Simulation summary

| Formula | Space group | Case | Theory | Remark | Result | expt. |
|---|---|---|---|---|---|---|
| CdZnCl4 | P2/m | two-dimensional crystal, 3 layers thick | PBE0@PBE | - | calculated minimum vertical band gap 5.955 eV | - |
| Hf2ZrTiN4 | P2/m | neutral vacant hafnium site (Va_Hf) (site 2 of 2), 32-atom supercell | DFT (r2SCAN) | - | average DOS within approximately ±0.4 eV of the Fermi level 0.319 states/eV per atom | - |
| TiNbO4 | P-421m | - | DFT (r2SCAN) | - | magnetic moment per atom 0.17 μB/atom | - |
| TiIn | P4/mmm | (110) surface, film thickness 10.5 Å | DFT-PBE | - | average DOS within approximately ±0.2 eV of the Fermi level 0.984 states/eV per atom | - |
| Li3Ag3Sn2 | Pmm2 | neutral tin self-interstitial (Sn_i), 32-atom supercell, -1% in-plane biaxial strain, (001)-oriented in the ordered crystal's frame, pure-element reservoirs | DFT (LDA) | doubtful: it includes the strain energy of another functional's geometry | E_form 1.41 eV | - |
| TaNbP2 | Imm2 | (100) surface, film thickness 5.0 Å | PET-OMat-S (machine-learned potential) | - | surface energy σ 2.57 J/m2 | - |
| Bi2Sb2STe5 | P-1 | neutral sulfur antisite on the antimony site (S_Sb), 30-atom supercell, referenced to the pure elements | DFT (LDA) | doubtful: it includes the strain energy of another functional's geometry | E_form 1.34 eV | - |
| ZnHg3S4 | P-43m | - | MACE-MPA-0 (machine-learned potential) | - | V/N 25.2 Å3/atom | - |
| KCl | - | (110) film, about 11 Å thick, with Na for the outermost K | PBE0@PBE | - | IP 7.77 eV | - |
| Ga2TeSe | P63mc | neutral selenium antisite on the tellurium site (Se_Te), 32-atom supercell, referenced to the pure elements | SevenNet-l3i5+D3(BJ) (machine-learned potential) | - | E_form -0.59 eV | - |
| MgPb2O3 | P4mm | arsenic at the oxygen position (As_O) (site 3 of 3), x_As = 16.7% | DFT-PBE | - | calculated ε(lowest unoccupied) − ε(highest occupied) 0.000 eV | - |
| ilmenite magnesium metastannate | - | neutral vacant magnesium site (Va_Mg), 40-atom supercell, referenced to the pure elements | DFT-PBE | doubtful: it includes the strain energy of another functional's geometry | E_form 9.40 eV | - |
| SbAsF6 | Pm | germanium at the arsenic position (Ge_As), 1 out of 4 | DFT (LDA) | - | calculated largest energy gap near the Fermi level 2.903 eV; calculated ε(lowest unoccupied) − ε(highest occupied) 0.098 eV | - |
| Sn2Ge3 | Cm | - | DFT (LDA) | - | incompressibility 58 GPa | - |
| cubic BaZrO3 | Pm-3m | neutral Zr vacancy, 35-atom cell, from the pure elements | SevenNet-0 (machine-learned potential) | - | E_form 15.38 eV | - |
| Ga4Al3As7 | Cm | neutral vacant aluminum site (Va_Al) (site 1 of 3), 42-atom supercell | PBEsol+D3(BJ) | doubtful | total spin magnetic moment of the cell 0.003 μB; maximum atom-resolved spin moment 0.000 μB | - |
| BaIn4 | - | (100) film, about 7 Å thick, with Li for the outermost In | r2SCAN+rVV10 | - | work function φ 2.88 eV | - |
| MgSe2 | P63/mmc | Br substituting for Se, 1 in 16 | rSCAN | - | average DOS within approximately ±0.4 eV of the Fermi level 0.206 states/eV per atom | - |
| MgSn2ZnO4 | Cmmm | - | DFT-PBE | - | average DOS within approximately ±0.4 eV of the Fermi level 0.149 states/eV per atom | - |
| Ba2Ag2CS | P-6m2 | arsenic at the carbon position (As_C), 1 out of 4 | DFT-PBEsol | - | substitution energy E_sub -4.15 eV | - |
| PbSn3O8 | Cmmm | - | PBE+D3(BJ) | doubtful: the gap is so narrow that the bands may be inverted | average electron effective mass 0.14 m₀ | - |
| WMoS2Se2 | Cm | two-dimensional crystal, 2 layers thick | HSE06@PBE | - | calculated energy band gap 1.78 eV | WMoS2Se2 (alloy, P63/mmc): optical gap 1.74 eV (nanostructure, UV-Vis absorbance) |
| TaMoS4 | P-6m2 | phosphorus at the sulfur position (P_S) (next to 3 Mo), 1 out of 16 | PBE+D3(BJ) | - | a 3.237 Å; cell parameter along the c axis 11.86 Å; average of the 3 shortest interatomic distances from the doping site 2.421 Å; volume change per atom -0.604 % | - |
| GeSiO4 | P-421m | (100) surface, film thickness 8.6 Å | PBE0@PBE | - | calculated energy band gap 5.65 eV | - |
| W2Se3Te | P-3m1 | neutral Te vacancy, 36-atom cell | HSE06@PBE | - | calculated largest energy gap near the Fermi level 1.147 eV; calculated ε(lowest unoccupied) − ε(highest occupied) 1.147 eV | - |
| InN (indium nitride) | - | arsenic at the nitrogen position (As_N), 1 out of 18 | DFT-PBEsol | - | a 3.575 Å; cell parameter along the c axis 5.795 Å; average of the 4 shortest interatomic distances from the doping site 2.496 Å; volume change per atom 3.443 % | - |
| α-cristobalite silica | - | (001) surface, film thickness 12.4 Å | PW91 | - | IP 7.89 eV | SiO2 (amorphous): ionisation energy 9.4 eV |
| KBiF6 (potassium hexafluorobismuthate) | Ia-3 | neutral vacant potassium site (Va_K), 32-atom supercell, referenced to the pure elements | DFT-PBE | - | E_form 7.81 eV | - |
| ZrPtGe | F-43m | (110) surface, film thickness 6.5 Å | hybrid DFT (HSE06) | - | calculated energy band gap 0.00 eV | - |
| SnPbSeTe | P4/nmm | (100) surface, 8.8 Å film | DFT-PBE | doubtful: it includes the strain energy of another functional's geometry | surface energy σ 0.20 J/m2 | - |
| Ti2Cl3I3 | Pm | - | PBE+D3(BJ) | doubtful | spin polarisation near the Fermi level 20.88 % | - |
| AlN (aluminum nitride) | - | - | PET-OMat-S (machine-learned potential) | - | formation enthalpy -1.47 eV/atom | formation enthalpy -318 kJ/mol (hexagonal, 298.15 K) |